First-principles data

We ran r2SCAN with spin–orbit coupling on Mn3SeS3 [I-43m] and found that its magnetic polarization J (spin only) is 1.15 T.

We ran r2SCAN with spin–orbit coupling on VZn₆ [Fm3̄m, no. 225] and found that its magnetic polarization J (spin only) is 0.19 T.

When pyrite cobalt disulphide is calculated with r2SCAN with spin–orbit coupling, the magnetic polarization J (spin only) is 0.28 T. As measured, it has a saturation moment per atom of 0.3033 μB (pyrite, single crystal, magnetometry).

We ran r2SCAN with spin–orbit coupling on Cr₂MnFe [Pmmm, no. 47] and found that its magnetic polarization J (spin only) is 0.71 T.

We ran r2SCAN with spin–orbit coupling on SrEuSi₂N₄ [I4̄, no. 82] and found that its magnetic polarization J (spin only) is 0.78 T.

We ran r2SCAN with spin–orbit coupling on FePd [P4/nmm] and found that its magnetic polarization J (spin only) is 1.45 T. Experimentally, FePd (L1_0, P4/mmm) has a saturation magnetisation of 1.37 T (298 K).

We ran r2SCAN with spin–orbit coupling on ZrCoNi4 [F-43m] and found that its magnetic polarization J (spin only) is 0.41 T.

We ran r2SCAN with spin–orbit coupling on AgMn₄Se₈ [F4̄3m, no. 216] and found that its magnetic polarization J (spin only) is 0.52 T.

When CrAl₇ [Fm3̄m, no. 225] is calculated with r2SCAN with spin–orbit coupling, the magnetic polarization J (spin only) is 0.33 T.

When Y₂Fe₇ [R3̄m, no. 166] is calculated with r2SCAN with spin–orbit coupling, the magnetic polarization J (spin only) is 1.33 T.

When TiVMoPt [F-43m] is calculated with r2SCAN with spin–orbit coupling, the magnetic polarization J (spin only) is 0.19 T.

We ran r2SCAN with spin–orbit coupling on TiCoPtGa [F4̄3m, no. 216] and found that its magnetic polarization J (spin only) is 0.42 T.

When Cs2EuBr4 [I4/mmm] is calculated with r2SCAN with spin–orbit coupling, the magnetic polarization J (spin only) is 0.27 T.

When V2MnNi9 [P4/mmm] is calculated with r2SCAN with spin–orbit coupling, the magnetic polarization J (spin only) is 0.47 T.

We ran r2SCAN with spin–orbit coupling on MnNi₄Pd [F4̄3m, no. 216] and found that its magnetic polarization J (spin only) is 1.07 T.

We ran r2SCAN with spin–orbit coupling on Ta₆CrAl [Pm3̄, no. 200] and found that its magnetic polarization J (spin only) is 0.11 T.

When FeNi2Cu [Pmmm] is calculated with r2SCAN with spin–orbit coupling, the magnetic polarization J (spin only) is 1.11 T.

When Sc3Co2In [P4/mmm] is calculated with r2SCAN with spin–orbit coupling, the magnetic polarization J (spin only) is 0.15 T.

We ran r2SCAN with spin–orbit coupling on MgInCr₄Se₈ [F4̄3m, no. 216] and found that its magnetic polarization J (spin only) is 0.47 T.

We ran r2SCAN with spin–orbit coupling on K7CaGd2B15O30 [R32] and found that its magnetic polarization J (spin only) is 0.21 T.

We ran r2SCAN with spin–orbit coupling on VCo3 [Pm-3m] and found that its magnetic polarization J (spin only) is 0.50 T.

When Fr₂NaGdF₆ [Fm3̄m, no. 225] is calculated with r2SCAN with spin–orbit coupling, the magnetic polarization J (spin only) is 0.42 T.

When Mn₅Sb₂ [Ibam, no. 72] is calculated with r2SCAN with spin–orbit coupling, the magnetic polarization J (spin only) is 0.13 T.

When CeZrMoO₆ [P4₂nm, no. 102] is calculated with r2SCAN with spin–orbit coupling, the magnetic polarization J (spin only) is 0.19 T.

When HfWFe₄ [F4̄3m, no. 216] is calculated with r2SCAN with spin–orbit coupling, the magnetic polarization J (spin only) is 1.31 T.

We ran r2SCAN with spin–orbit coupling on FeNiRuGe [F4̄3m, no. 216] and found that its magnetic polarization J (spin only) is 0.85 T.

We ran r2SCAN with spin–orbit coupling on LuFe₄Al₈ [I4/mmm, no. 139] and found that its magnetic polarization J (spin only) is 0.43 T.

When Y₃Co₆Ga₂ [Im3̄m, no. 229] is calculated with r2SCAN with spin–orbit coupling, the magnetic polarization J (spin only) is 0.50 T.

When Sc₃CoNi₂ [P4/mmm, no. 123] is calculated with r2SCAN with spin–orbit coupling, the magnetic polarization J (spin only) is 0.12 T.

We ran r2SCAN with spin–orbit coupling on Sc₂MnAg [P4/mmm, no. 123] and found that its magnetic polarization J (spin only) is 0.48 T.

We ran r2SCAN with spin–orbit coupling on HfMnRuAl [F4̄3m, no. 216] and found that its magnetic polarization J (spin only) is 0.69 T.

When VRuRhGa [F-43m] is calculated with r2SCAN with spin–orbit coupling, the magnetic polarization J (spin only) is 0.21 T.